## ordered AlP0.5Sb0.5 (#160)
GGA-PBEsol results
average volume per atom: 24.6 Å^3/atom

## MgZnGeSb2 (#187), at a pressure of 1 GPa
WC results
average volume per atom: 25.9 Å^3/atom

## hexagonal lithium zinc antimonide, at a pressure of 1.5 GPa
GGA-PBE results
average volume per atom: 20.2 Å^3/atom

## LaRu2BiO6 (#155)
HSE results
total magnetic moment per atom: 0.20 μB/atom

## PtCu5 (#164)
MACE-MPA-0 (machine-learned potential) results
elastic constant C44: 48.44 GPa
Poisson's ratio (Hill): 0.331
polycrystalline P-wave velocity: 4.568 km s⁻¹
polycrystalline transverse sound velocity: 2.295 km s⁻¹
Debye temperature (elastic): 327.0 K

## CsKAgBiBr6 (#216), under biaxial strain of +2.25% in the (110) plane
GGA-PBEsol results
theoretical smallest direct gap: 2.144 eV

## Ga3ScO6 (#155)
GFN1-xTB (tight binding) results
average volume per atom: 10.1 Å^3/atom

## pyrargyrite (Ag3SbS3) (R3c)
GGA-PBE results
remark: without LO-TO splitting
highest phonon wavenumber at q = 0 (without LO–TO splitting): 323 cm-1
lab value: highest zone-centre phonon = 322 cm⁻¹ (powder, 77 K, infrared absorption)

## ordered Ta0.2Nb0.8N (#187)
GGA-PBE results
density of states within about 0.2 eV of the Fermi energy: 0.102 states/eV per atom

## Zr2Ti2CrN5 (Immm), +4.5% uniaxial strain along [100]
PET-OMat-S (machine-learned potential) results
average volume per atom: 10.9 Å^3/atom

## α-cristobalite silica, under biaxial strain of -1% in the (100) plane
non-SCC DFTB (tight binding) results
ΔE vs. the undeformed cell: 0.397 meV/atom
⟨σ_∥⟩ (tension positive): -0.451 GPa

## Mn2PAsS6, sheet
GGA-PBE results
ΔH_f: -0.32 eV atom⁻¹

## N2OCl (R-3m)
rev-vdW-DF2 results
crystal density: 2.504 g/cm³
average distance from each atom to its closest neighbor: 1.948 Å
a-axis length: 2.928 Å
unit-cell parameter c: 42.58 Å
⟨d⟩ from the Cl site to its 6 NNs: 2.928 Å

## GeSSe, 2D slab, keeping the PtSSe lattice
PBE+rVV10L results
theoretical smallest direct gap: 0.454 eV

## vanadyl molybdate (#107), keeping the NbMoO5 lattice
revPBE results
density of states within about 0.2 eV of the Fermi energy: 0.358 states/eV per atom

## ordered WSe0.25S1.75 (#160)
LDA results
average volume per atom: 17.5 Å^3/atom